Computed values

At the HSE06 level, Pb2Sn2SeS3 (Cmmm) (+0.5% uniaxial strain along [001]) shows an atomic volume of 26 A^3/atom.

At the r2SCAN+rVV10 level, W2Mo2Se3Te5 (P3m1, trigonal) (-1.5% biaxial strain in the (0001) plane) shows an atomic volume of 23 A^3/atom.

According to PBEsol, Cd2OTe (I-42d) (-0.75% biaxial strain in the (100) plane) has an atomic volume of 23 A^3/atom.

According to HSE06, rock-salt TaC (Fm-3m, cubic) (-3.6% biaxial strain in the (111) plane) has an atomic volume of 10 A^3/atom. Measurements on unstrained TaC (Fm-3m) find a volume of 11.04 Å³/atom (diffraction).

At the PBEsol level, Au3Al (I4/mmm) shows an atomic volume of 16 A^3/atom.

At the HSE06+D3 level, ScSCl (Pmmn, orthorhombic) shows an atomic volume of 24 A^3/atom.

At the PBEsol level, La2AsN (Fd-3m, cubic) shows an atomic volume of 23 A^3/atom.

At the r2SCAN level, Sc4SiSe2S (Pmmm, orthorhombic) shows an atomic volume of 20 A^3/atom.

According to HSE06, MgLa4Ag2Zn (R-3m, rhombohedral) (+0.5% uniaxial strain along [0001]) has an atomic volume of 29 A^3/atom.

At the PET-OMat-S (machine-learned potential) level, Li2PbSnS2Se2 (P2) (+1.5% biaxial strain in the (001) plane) shows an atomic volume of 25 A^3/atom.

At the PBEsol level, CaAgZnSi2 (F222, orthorhombic) (F222 order) shows an atomic volume of 18 A^3/atom.

At the PET-OMat-S (machine-learned potential) level, MgCo2Pd9 (I4/mmm, tetragonal) shows an atomic volume of 15 A^3/atom.